Formula & Space group & Case & measured & Theory & Remark & Result \\
\hline
Hf4ZnAlN2 & P-6m2 & - & - & PBEsol & - & bulk modulus 160 GPa \\
Hg$_{7}$CdS$_{4}$Se$_{4}$ & Pm & neutral vacancy on the mercury sublattice (site 3 of 7), 32-atom supercell, referenced to the pure elements & - & r2SCAN+D4 & doubtful: it includes the strain energy of another functional's geometry & formation energy 2.4 eV \\
Ca-Zn-Al compound CaZn$_{2}$Al$_{2}$ & P4/nmm & (110) facet, film 8.3 angstroms in thickness & - & HSE06 & doubtful & density of states within about 0.2 eV of the Fermi level 0.364 states/eV per atom \\
ordered Cd$_{0.5}$Zn$_{0.5}$Se & R3m & - & Cd0.5Zn0.5Se (alloy, F-43m): band gap 2.1 eV (experimental value quoted from Adachi's 2009 compilation) & HSE06 & - & theoretical band gap 1.7 eV \\
Cr-Mo-Pt compound CrMoPt$_{6}$ & P$\bar{6}$m2 & - & - & LDA (VWN) & - & magnetic moment 0.3 μB/atom \\
titanium palladium nitride Ti$_{2}$PdN & P6$_{3}$/mmc & (11$\bar{2}$0) facet, film 4.4 angstroms in thickness & - & PBEsol & - & surface energy 2.3 J/m2 \\
Au-Sn-Bi compound Au$_{2}$SnBi & Pmmn & (100) facet, film 6.6 angstroms in thickness & - & r2SCAN+SOC & doubtful: it includes the strain energy of another functional's geometry & surface energy 0.6 J/m2 \\
Mg2AgGaSe4 & I-42m & - & - & optB88-vdW & - & hole mass (harmonic mean over directions) 0.453 m_e \\
Sc-Cu-Zn-Al compound ScCuZnAl & F$\bar{4}$3m & yttrium atom occupying a scandium lattice site, 1 in every 8 substituted & - & r2SCAN & doubtful: it includes the strain energy of another functional's geometry & substitution energy 0.2 eV \\
ordered Hf$_{0.5}$Ti$_{0.5}$S$_{2}$ & C2/m & - & - & rVV10 & - & formation energy -1.6 eV/atom \\
zirconium trisulfide & P2$_{1}$/m & gallium atom occupying a zirconium lattice site, 1 in every 8 substituted & - & r2SCAN & - & net spin moment of the cell 1 μB; largest spin moment on one atom 0.141 μB \\
YAB (Al$_{3}$YB$_{4}$O$_{12}$) & R32 & gallium atom occupying a boron lattice site (site 1 of 2), 1 in every 8 substituted & undoped Al3YB4O12 (R32): optical gap 7.29 eV (vacuum-ultraviolet transmission cutoff) & r2SCAN & - & theoretical widest gap near the Fermi level 5.482 eV; theoretical gap between filled and empty levels 5.482 eV \\
arsenic(III) oxide & - & germanium atom occupying an arsenic lattice site (site 2 of 2) in a sheet, 1 in every 8 substituted & - & WC & - & net spin moment of the cell 1 μB; largest spin moment on one atom 0.530 μB \\
(110) baddeleyite-type hafnia surface & - & film 3.6 angstroms in thickness & bulk HfO2 (monoclinic, P21/c): smallest direct gap 5.61 eV (powder, 300 K, diffuse reflectance) & HSE12 & - & theoretical smallest direct gap 5.993 eV \\
Rh-Pd compound Rh$_{3}$Pd & P4/mmm & iridium atom occupying a rhodium lattice site (next to 12 Rh), 1 in every 24 substituted & - & HSE06 & - & density of states within about 0.4 eV of the Fermi level 1.013 states/eV per atom \\
(100) SnNiRhLaAs surface & P4/nmm & film 12.8 angstroms in thickness & - & PBEsol & - & density of states within about 0.2 eV of the Fermi level 0.684 states/eV per atom \\
tantalum sulfide Ta$_{2}$S$_{3}$ & P2$_{1}$/m & - & - & HSE06 & - & theoretical band gap 0.0 eV \\
Ru-Co-Ni compound RuCo$_{5}$Ni$_{4}$ & Pm & - & - & HSE06 & doubtful: it includes the strain energy of another functional's geometry & formation energy -0.1 eV/atom \\
α-PbO2-type germania & - & phosphorus atom occupying an oxygen lattice site, 1 in every 16 substituted & - & HSE06 & doubtful: it includes the strain energy of another functional's geometry & substitution energy 7.3 eV \\
Mg-Ag-Sn compound MgAgSn & F$\bar{4}$3m & (110) facet, film 13.7 angstroms in thickness & - & PET-MAD-S 1.6 (machine-learned potential) & - & surface energy 0.9 J/m2 \\
Cu$_{4}$Sb$_{4}$Se$_{3}$STe$_{4}$ & Pm & - & - & MACE-MPA-0+D3(BJ) (machine-learned potential) & - & volume 25 Å³/atom \\
AgScSrSeTe$_{2}$ & Cmcm & - & - & HSE06 & - & theoretical band gap 1.3 eV \\
rubidium actinium osmium oxide Rb$_{2}$AcOsO$_{6}$ & Fm$\bar{3}$m & chlorine atom occupying an oxygen lattice site, 16.7% Cl substitution & - & PBEsol & - & density of states within about 0.4 eV of the Fermi level 0.648 states/eV per atom \\
Ge$_{7}$C & Imm2 & manganese atom occupying a germanium lattice site (site 5 of 7), 1 in every 28 substituted & - & HSE06 & doubtful: the moment doesn't fit the electron count, so bands are partly filled on this k-mesh & theoretical gap between filled and empty levels 0.000 eV; net spin moment of the cell 3.5 μB; largest spin moment on one atom 3.527 μB \\